Task: estimate the r2SCAN meta-GGA result for hexagonal intermetallic Sc₆FeAl₂ [P-62m].
Answer: V/N 21 A^3/atom

Q: What does DFT (PBEsol) give for Ti2TaC3 [Pnma]?
A: The V/N is 10 A^3/atom.

Task: estimate the r²SCAN+rVV10 result for A7 Sb.
Answer: V/N 31 A^3/atom
Measurements on Sb (R-3m) find a volume of 30.21 Å³/atom (299 K, diffraction).

Task: estimate the r²SCAN+rVV10 result for monoclinic ordered K₁.₅Na₀.₅Se [P2₁/m].
Answer: V/N 30 A^3/atom